DFT results

wurtzite InN, under biaxial strain of -0.75% in the (10-10) plane / PBE / atomic volume: 15.9 Å3/atom [lab value: unstrained InN (P63mc): volume 15.39 Å³/atom (diffraction)]
K2MgHfO4 (C2/m, #12), under uniaxial strain of -2% in the [001] direction / PBEsol / atomic volume: 13.2 Å3/atom
Ba2LaRu3O9 (P-3m1, #164) / LDA / atomic volume: 12.2 Å3/atom
CuInI4 (R-3m, #166) / PBE+D3(BJ) / atomic volume: 31.6 Å3/atom
Cu3NbSe2S2 (Cmm2, #35) / PBE / atomic volume: 22.3 Å3/atom
Ga4Al3N4As3 (Cm) / MACE-MPA-0 (machine-learned potential) (remark: doubtful: it relaxed to a cell whose proportions differ from the given one's by over 8%) / atomic volume: 15.4 Å3/atom
Li2RhInO4 (P-3m1, #164) / optB86b-vdW / atomic volume: 12.7 Å3/atom
ordered CdS0.5Se0.5 (P-4m2, #115) / PW91 / atomic volume: 27.6 Å3/atom